- Cd2TeSe (C222, #21), neutral vacant Cd site, 32-atom supercell under -3.6% (110) biaxial strain ({100} of the parent cubic lattice), pure-element chemical potentials: PET-MAD-S 1.6 (machine-learned potential) defect formation energy 2.45 eV
- niobium monoarsenide (NbAs) (I4_1md, #109), (1 1 0) face, film 8.5 angstroms in thickness: DFT-PBEsol γ_surf 2.15 J m⁻²
- Ta2Nb3CN4 (1 1 0) (I4/mmm, #139), film 6.6 angstroms in thickness: DFT-PBEsol workfunction 3.27 eV
- WN (P63/mmc): MACE-MPA-0 (machine-learned potential) cell volume per atom 9.9 Å³/atom; vs lab value: WN (P-6m2): volume 10.23 Å³/atom (diffraction)
- TiMoCo2Si2 (0 1 0) (Pmc2_1, #26), film 6.9 angstroms in thickness: PET-OMat-S (machine-learned potential) γ_surf 2.64 J m⁻²
- PtPdSi2 (Pmn2_1, #31), neutral antisite Pd on the Pt sublattice, vs. pure elements, 32 atoms/cell: LAK (remark: doubtful: it includes the strain energy of another functional's geometry) defect formation energy 0.59 eV
- zirconium titanate (ZrTiO4) (I-4m2, #119), (1 0 0) face, film 7.7 angstroms in thickness: DFT-r2SCAN (remark: doubtful: it includes the strain energy of another functional's geometry) γ_surf 0.78 J m⁻²
- Pt3Au (1 1 1) (Pm-3m, #221), film 11.6 angstroms in thickness: DFT-PBE γ_surf 1.22 J m⁻²